Computed values

PBEsol run on baddeleyite-type NbNO [#14] finished: cell volume per atom = 10.5 Å3/atom; vs experiment: volume 10.65 Å³/atom (diffraction)
PBEsol run on CrAs [Pnma], (100) surface, 5.6 Å film (remark: doubtful: the cells may differ in a second way, such as a distortion that only some of them made, so their differences needn't come from the stated change) finished: surface formation energy = 1.86 J/m²
HSE06@PBE run on Cd2SSe [R3m], (11-20) surface, 4.2 Å film finished: valence band maximum below the vacuum level = 6.42 eV
PET-OMAD-S (machine-learned potential) run on AlBN2 [R3m], (11-20) surface, 5.7 Å film finished: surface formation energy = 0.92 J/m²
PBE run on Al4Sb2AsBi [#121] finished: electron effective mass m* = 0.06 m_e
PBE run on SrCaTi2O6 (strontium calcium titanium oxide) [#121], (100) face, slab thickness = 5.5 Å finished: average nearest-neighbor distance ⟨dNN⟩ = 1.960 Å, z_max − z_min of the slab's atomic positions = 4.582 Å, minimum distance between any two atoms = 1.776 Å
PBEsol run on CdZnTe2 (cadmium zinc telluride) [#160], (11-20) face, slab thickness = 4.4 Å finished: electron affinity χ = 3.22 eV
r²SCAN run on ZrSnSiGeO8 [#47] (remark: doubtful: the cell and its end members may not have kept one structure) finished: energy of mixing ΔE_mix (reference states: Sn2SiGeO8 and Zr2SiGeO8, both in space group Pmmm) = -0.132 meV/atom